First-principles data

DFT-r2SCAN gives B3 MgTe a lattice thermal conductivity along a at 300 K by the Boltzmann equation in r2SCAN of 18.13 W/(m K), a lattice thermal conductivity along b at 300 K by the Boltzmann equation in r2SCAN of 18.13 W/(m K), a lattice thermal conductivity along c at 300 K by the Boltzmann equation in r2SCAN of 18.13 W/(m K), a free path beyond which half of the heat is carried at 300 K by the Boltzmann equation in r2SCAN of 122.3 nm, a mean lattice thermal conductivity with one isotope of each element at 300 K by the Boltzmann equation in r2SCAN of 19.22 W/(m K) and a share of the heat-carrying phonons' scattering that is by four-phonon collisions at 300 K by the Boltzmann equation in r2SCAN of 18.8 %.
a photodiode's simulation (drift-diffusion, with HSE06's gap and AMSET on r2SCAN's bands) gives ordered Mg0.75Zn0.25O (Cm) a photodiode bandwidth of 7.01 GHz, a bandwidth-efficiency product of 7.01 GHz, a saturation current density of 332.2 A/cm² and a quantum efficiency at 248 nm of 100 %.
In experiments on SrY2O4 (Pnma), the thermal conductivity is 7.6 W/(m K) (polycrystal, 300 K, 98.8% dense, laser flash). Boltzmann equation in r2SCAN gives CaFe2O4-type SrY2O4 a share of the lattice thermal conductivity that is tunnelling between modes at 300 K by the Boltzmann equation in r2SCAN of 10.63 %, a ratio of the best direction's lattice thermal conductivity to the worst's at 300 K by the Boltzmann equation in r2SCAN of 2.45, a lattice thermal conductivity in r2SCAN at 300 K in the worst direction of 2.93 W/(m K), a mean width of the phonons, as a share of their frequency, at 300 K by the Boltzmann equation in r2SCAN of 2.39 % and a mean lattice thermal conductivity at 300 K by the Boltzmann equation in r2SCAN of 4.41 W/(m K).
DFT-r2SCAN predicts that ThSc4 (Cmmm) has a shear modulus of 37 GPa and a Young's modulus of 91 GPa.
r2SCAN+DMFT at 600 K with a fixed double counting, paramagnetic, with an assumed rate for phonons gives MnCo6Al5 (Cmmm) a resistivity at 600 K by DMFT of 158 μΩ cm.
Measurements on TiSn2O4 (P42/mbc) find an optical gap of 1.5 eV (roughly, the onset of the photovoltage, at an unstated temperature, by surface photovoltage spectroscopy, on a powder). DFT-HSE06 gives TiSn2O4 (P42/mbc) a calculated least direct gap of 2.00 eV.
DFT-r2SCAN gives Sc5Se2 (C2/c) a resistivity at 300 K of 274.6 μΩ cm.
DFT-r2SCAN predicts that Hf3Si (Cmcm) has a volume of 19.9 Å³ per atom.
r2SCAN+rVV10 gives Ca2AsI (R-3m) an energy of formation of -1.65 eV per atom.
HSE06 with spin-orbit coupling gives Bi2Ge2S5 (P-3m1) an excess of the least direct gap over the band gap by HSE06 with spin-orbit coupling of 0.08 eV and a narrowing of HSE06's band gap by spin-orbit coupling of 0.37 eV.
r2SCAN+rVV10 predicts that Ag2MoCl6 (R-3) has a volume of 22.7 Å³ per atom.
AMSET (on r2SCAN's bands) predicts that spinel MgRh2O4 (Fd-3m) has a mobility of electrons in the photodiode of 177.8 cm²/(V s) and a mobility of holes in the photodiode of 8.1 cm²/(V s).
DFT-r2SCAN predicts that RhO2 (Pa-3) has a shear modulus of 149 GPa and a Young's modulus of 382 GPa.
r2SCAN+rVV10 gives Be2TeSe (I-42d) a lattice thermal conductivity in its best direction at 300 K by the Boltzmann equation in r2SCAN of 44.75 W/(m K).
DFT-r2SCAN gives LiPN2 (I-42d) a calculated least direct gap of 5.24 eV.
DFT-r2SCAN gives A15 Mo3Ga a resistivity at 300 K of a square wire 8 nm wide in r2SCAN, with any correction for spin-orbit coupling of 47.3 μΩ cm, a Drude lifetime of the electrons at 300 K in r2SCAN, with any correction for spin-orbit coupling of 10.2 fs, a phonon-limited resistivity at 77 K by Ziman's formula in r2SCAN, with any correction for spin-orbit coupling of 2.86 μΩ cm, a plasma energy in r2SCAN, with any correction for spin-orbit coupling of 4.34 eV, a rise of the phonon-limited resistivity with temperature at 300 K in r2SCAN, with any correction for spin-orbit coupling of 0.380 % per K and a ratio of the highest to the lowest resistivity by direction in r2SCAN, with any correction for spin-orbit coupling of 1.00.
DFT-r2SCAN predicts that the (120) surface of orthorhombic PrGaO3 has a surface energy of 1.42 J/m².
r2SCAN+D4 predicts that the (10-1) surface of AcSiSe3 (P21/c) has a surface energy of 0.62 J/m².
DFT-r2SCAN gives HfCuAu (I4mm) (remark: the magnetic order is undecided) a net moment of 0.10 μB per atom.
DFT-r2SCAN gives the (010) surface of Sr2CeO4 (Pbam) a surface energy of 0.97 J/m².
DFT-r2SCAN gives monoclinic Li2ZrO3 a bulk modulus of 110 GPa.
DFT-r2SCAN predicts that Ag6ZnSn (Amm2) has a phonon-limited resistivity at 300 K along the best direction in r2SCAN of 7.48 μΩ cm.
phonons alone in r2SCAN, at 300 K predicts that TiNb3Al2C2 (P3m1) has a mean free path of electrons at 300 K in r2SCAN, with any correction for spin-orbit coupling of 7.2 nm and a phonon-limited resistivity at 300 K in r2SCAN, with any correction for spin-orbit coupling of 25.12 μΩ cm.
DFT-r2SCAN predicts that Cu2ZnSiTe4 (I-4) has an electronic permittivity of 11.01, a lowest optical vibration at Γ of 58 cm⁻¹, a highest vibration at Γ, with the longitudinal shift of 340 cm⁻¹ and a polar coupling factor 1/ε∞ − 1/ε0 of 0.0110.